Calculated properties

Crystal; Symmetry; Case; Functional; Remark; Result; experimental value
Cd₂SSe₂Zn; Cmc2₁; [100] axis strained uniaxially by -1.2%; HSE06; -; "longest Se–neighbour distance in the first coordination sphere 2.657 Å; average Poisson strain 0.398 %"; -
AlB2-type CrB2; P6/mmm; -; BEEF-vdW; -; magnetic moment 0.4 μ_B/atom; -
Co₆RhRu₃; P3m1; -; PBEsol+DMFT; -; "highest long-lived on-site d-electron moment in the paramagnetic (PM) phase 0.823 μ_B; instantaneous d-shell moment (maximum over sites) 1.660 μ_B; quasiparticle mass enhancement 1/Z 1.923"; -
ordered Hf₀.₅Ti₀.₅Te₂; C2/m; -; r2SCAN; doubtful: it includes the strain energy of another functional's geometry; E − E(P2/m ordering) -1.175 meV atom⁻¹; -
AlCoPt₆; P4/mmm; -; r2SCAN; -; enthalpy of formation -0.4 eV/atom; -
IrRh₅Ti₂; I4/mmm; -; LAK; -; DOS near EF (about ±0.2 eV) 0.827 states/eV per atom; -
Na₃NiO₂; P4₂/mnm; -; PBEsol+DMFT; -; calculated E_gap 2.5 eV; -
HfTe₆VZr; R3; -; MGGAC; -; magnetic moment 0.2 μ_B/atom; -
ordered Ba₀.₂₅Sr₀.₇₅O₂; Pmm2; shear strain of +3.38% between the [001] and [100] directions; DD-r2SCANH; -; "calculated min. direct gap 6.473 eV; median optical transition energy E_med 13.61 eV"; -
In2AlP3; Cmcm; -; LDA; doubtful: it includes the strain energy of another functional's geometry; enthalpy of formation -0.1 eV/atom; -
Pd2Al; P63/mmc; -; r2SCAN; -; "mass density 9.159 g/cc; mean nearest-neighbor separation 2.561 Å; lattice constant a 4.280 Å; length of lattice vector c 5.482 Å; average of the 11 shortest interatomic distances from the Al site 2.713 Å"; Pd2Al (Pnma): density = 9.339 g/cm³ (X-ray)
rock-salt CTi; -; [110] axis strained uniaxially by -0.5%; r2SCAN; -; V/N 10 A^3/atom; unstrained CTi (Fm-3m): volume = 10.13 Å³/atom (diffraction)
Ca₂O₃S₃V₂; Fmm2; -; LDA; "not the ground state; doubtful: it includes the strain energy of another functional's geometry"; enthalpy of formation -2.3 eV/atom; -
ordered Ta₀.₈Nb₀.₂W; P4/mmm; -; PET-OMat-S (machine-learned potential); -; lowest zone-centre optic mode frequency (negative when imaginary) 37.79 cm⁻¹; -
C₆FeGe₂P₆; P3̄1m; -; HSE06; -; calculated min. direct gap 1.466 eV; -
Al₄Ru₃; R3̄m; -; PBEsol; -; enthalpy of formation -0.5 eV/atom; -